Computed values

Calculations on Ir<sub>7</sub>Ag in No. 123 (-0.5% biaxial strain in the (110) plane) with r2SCAN meta-GGA (remark: without LO-TO splitting) yield a highest zone-center phonon of 206 cm⁻¹.
Calculations on GaAl<sub>3</sub>P<sub>2</sub>As<sub>2</sub> in No. 38 with PET-OMAD-S (machine-learned potential) yield a highest zone-centre vibration of the computed cell of 412.0 cm⁻¹.
Calculations on NiPdGe in No. 129 with DFT-LDA yield a density of states within about 0.2 eV of the Fermi level of 0.148 states/eV per atom.
With HSE06 hybrid DFT, we obtain for Al<sub>3</sub>GaAsSb<sub>3</sub> in No. 38 (at 1 GPa) a calculated band gap of 0.6 eV.
Calculations on Ag<sub>4</sub>I<sub>3</sub>Br in No. 121 with HISS yield a calculated smallest direct gap of 2.909 eV.
With r2SCAN+SOC, we obtain for AgZn<sub>3</sub>Ca<sub>6</sub>Ba<sub>2</sub> in No. 107 (remark: doubtful: it includes the strain energy of another functional's geometry) an energy of mixing from BaCa3Zn2 and BaCa3Ag2 in the P4mm structure of 1.088 meV/atom.
With GGA-PBEsol, we obtain for Cu<sub>4</sub>PtRuMg<sub>2</sub> in No. 139 a density of states within about 0.2 eV of the Fermi level of 0.581 states/eV per atom, a spin polarisation near the Fermi level of -8.54 %, a shear modulus (Hill average) of 57.46 GPa, a Young's modulus (Hill average) of 152.6 GPa, an elastic constant C11 of 228.9 GPa and an elastic constant C12 of 75.12 GPa.
With GGA-PBEsol, we obtain for InZn<sub>3</sub>Zr<sub>4</sub> in No. 123 (on the lattice of Zr4Au3In) a phonon-limited resistivity at 300 K of 31 μΩ cm.
With HSE06 hybrid DFT, we obtain for ZnMg<sub>3</sub>SeTe<sub>3</sub> in No. 8 (+1.5% biaxial strain in the (100) plane) a lowest optical phonon at the zone centre (negative if imaginary) of 44.26 cm⁻¹.
With HISS, we obtain for AlYF<sub>6</sub> in No. 225 (-3% biaxial strain in the (001) plane) a volume of 15 Å³ per atom.
Calculations on AgSc<sub>2</sub>F<sub>8</sub> in No. 12 with GGA-PBEsol yield an elastic Debye temperature of 394.6 K.
With GGA-PBEsol, we obtain for Zr4ZnC2Sb in P-6m2 a density of states within about 0.2 eV of the Fermi level of 0.565 states/eV per atom, a shear modulus (Hill average) of 54.62 GPa, a Young's modulus (Hill average) of 143.5 GPa, an elastic constant C11 of 213.5 GPa, an elastic constant C12 of 104.3 GPa and an elastic constant C13 of 80.51 GPa.
With r2SCAN+D4, we obtain for ZnBa<sub>2</sub>H<sub>6</sub> in No. 164 (-1.2% biaxial strain in the (0001) plane) a static dielectric constant of 15.
Calculations on W<sub>2</sub>TaMo<sub>2</sub>N<sub>5</sub> in No. 156 with r2SCAN+SOC (remark: doubtful: it includes the strain energy of another functional's geometry) yield a formation energy of -0.5 eV per atom.
Calculations on ScInSe2 in P63/mmc (-2% biaxial strain in the (0001) plane) with GGA-PBEsol yield a lowest optical phonon at the zone centre (negative if imaginary) of 41.75 cm⁻¹.
Calculations on alpha-GaAgO<sub>2</sub> in No. 166 (+2.25% shear strain between [1-100] and [11-20]) with r2SCAN meta-GGA yield a calculated smallest direct gap of 2.259 eV. Experiment gives unstrained GaAgO2 (β, Pna21) a band gap of 2.1 eV.
With PET-OMAD-S (machine-learned potential), we obtain for Cd4SeTe3 in Pm (-1.5% biaxial strain in the (001) plane, other dimensions held) a lowest optical phonon at the zone centre (negative if imaginary) of 20.79 cm⁻¹.
With r2SCAN meta-GGA, we obtain for CoCuSn4 in P4/mmm a resistivity times mean free path, ρλ (along c) of 13.46 10⁻¹⁶ Ω m².
Calculations on Cu<sub>10</sub>RhPt in No. 12 with optB88-vdW (remark: doubtful: it includes the strain energy of another functional's geometry) yield a formation energy of 0.0 eV per atom.
With r2SCAN+SOC, we obtain for Mg<sub>2</sub>KCsSb<sub>2</sub> in No. 99 a volume of 35 Å³ per atom.
With r2SCAN meta-GGA, we obtain for CrTi<sub>4</sub> in No. 87 (+1.5% biaxial strain in the (001) plane) a lowest optical phonon at the zone centre (negative if imaginary) of 70.30 cm⁻¹.
With DFT-LDA, we obtain for CoLaH<sub>6</sub> in No. 166 a formation energy of -0.6 eV per atom.
Calculations on GaNaSiO<sub>4</sub> in No. 82 with MACE-MPA-0 (machine-learned potential) (remark: without LO-TO splitting) yield a highest zone-center phonon of 885 cm⁻¹.
Calculations on full-Heusler Co<sub>2</sub>MnSi (+3% biaxial strain in the (110) plane) with WC yield a magnetic moment of 1.2 μB per atom. When unstrained Co2MnSi (Fm-3m) is measured, the saturation moment per atom is 1.225 μB.